| Crystal | Symmetry | Case | experiment | Functional | Remark | Result |
|---|---|---|---|---|---|---|
| C10H24P2O4 | C2/m | - | - | r²SCAN+D3(BJ) | doubtful: the cell isn't fully relaxed | volume 9 Å³ per atom |
| HfAg2TeO6 | R3 | - | - | TPSS | - | calculated smallest direct gap 0.654 eV |
| HfAu2Cs2Se4 | C222 | - | - | r2SCAN | - | calculated band gap 1.4 eV |
| silver cyanide | R3m | +0.5% isotropic strain within the (11-20) plane | - | rev-vdW-DF2 | - | calculated smallest direct gap 3.514 eV |
| cadmium metasilicate | R-3 | fixed ZnSiO3 cell | - | PBEsol | - | bulk modulus 328 GPa |
| PtSn2S3Se3 | P3m1 | - | - | MACE-MPA-0+D3(BJ) (machine-learned potential) | - | energy of formation -0.5 eV per atom |
| SrRb2F2I2 | I4/mmm | - | - | r2SCAN | - | elastic Debye temperature 183.2 K |
| chalcopyrite cadmium silicon arsenide | - | -2.25% isotropic strain within the (100) plane | - | PET-OMat-S (machine-learned potential) | - | energy relative to the unstrained cell 6.817 meV/atom; mean in-plane stress, positive in tension -2.023 GPa |
| A15 AuTa3 | - | under uniaxial strain of -2.4% in the [110] direction | - | LDA | - | density of states within about 0.2 eV of the Fermi level 1.437 states/eV per atom |
| C15 W2Hf | Fd-3m | - | volume 18.08 Å³/atom (diffraction) | SCAN | - | volume 18 Å³ per atom |
| C13H12Cl2N2OZn | P-1 | - | - | rVV10 | doubtful: the cell isn't fully relaxed | mean electron mass 6.12 electron masses |
| MoFeIr2 | Pmmm | on the lattice of CrFeIr2 | - | PBEsol | - | net moment 0.5 μB per atom |